tetragonal PtAl5 (space group I4/mcm) was studied in HSE06, where its theoretical band gap equals 0.0 eV.
SiGeO4 (space group P1) (+1% biaxial strain in the (100) plane) was studied in r2SCANh, where its theoretical band gap equals 6.1 eV.
Within HSEsol, tetragonal FePt2Ni (space group P4/mmm) (uniaxially strained by -2.25% along [001]) is found to have a theoretical band gap of 0.0 eV.
Within r2SCAN, orthorhombic HgZn2SeTe2 (space group Imm2) (uniaxially strained by +0.5% along [010]) is found to have a theoretical band gap of 0.6 eV.
Within HISS, monoclinic PbCdBr2I2 (space group C2/m) is found to have a theoretical band gap of 3.8 eV.
Within OFR2, pyrite palladium diselenide (ε_biax = +1.5% in the (001) plane) is found to have a theoretical band gap of 0.0 eV. When unstrained PdSe2 (layered pentagonal, Pbca) is measured, the band gap is 0.49 eV (300 K, photoconductor spectral response).
SC16 GaAs (space group Pa-3) (+0.75% biaxial strain in the (111) plane) was studied in PBEsol, where its theoretical band gap equals 0.0 eV. Experiment gives unstrained GaAs (zincblende, F-43m) a band gap of 1.42 eV (300 K, spectroscopic ellipsometry).
Within HSE06, monoclinic ordered Cs0.4Na0.6H (space group C2/m) is found to have a theoretical band gap of 3.9 eV.
Within PBEsol0, rhombohedral tin disulfide (SnS2) (space group R-3m) (uniaxially strained by +3% along [1-100]) is found to have a theoretical band gap of 2.6 eV. As measured, unstrained SnS2 (2H) has a band gap of 2.18 eV.
Within r2SCAN, tetragonal Sc2TiAuC (space group P4/mmm) (P = 4 GPa) is found to have a theoretical band gap of 0.0 eV.
Within r2SCAN, rutile tin dioxide (space group P4_2/mnm) (-3% biaxial strain parallel to (110), zero out-of-plane strain) is found to have a theoretical band gap of 2.5 eV. Experimentally, SnO2 (P42/mnm) has a band gap of 3.6 eV (n-type).
Within HSE06, B31 nickel monosilicide (uniaxially strained by +1% along [100]) is found to have a theoretical band gap of 0.0 eV. When unstrained NiSi (Pnma) is measured, the band gap is 0 eV (a metal, no gap).